Computed values

DFT-r2SCAN gives 2H-ScCuO₂ [P6₃/mmc] a volume of 12.8 Å³ per atom. Measurements on it find a volume of 12.79 Å³/atom (250 K, diffraction).

DFT-PBEsol gives Cs₂MgIBr₃ [Immm] (P = 1.5 GPa) an onset of strong absorption (10 per μm) of 4.902 eV, a reflectance at 589 nm of 10.89 %, a refractive index at 589 nm of 1.985, an extinction coefficient at 589 nm of 0.000, a refractive index at 193 nm of 2.462 and an extinction coefficient at 193 nm of 0.973.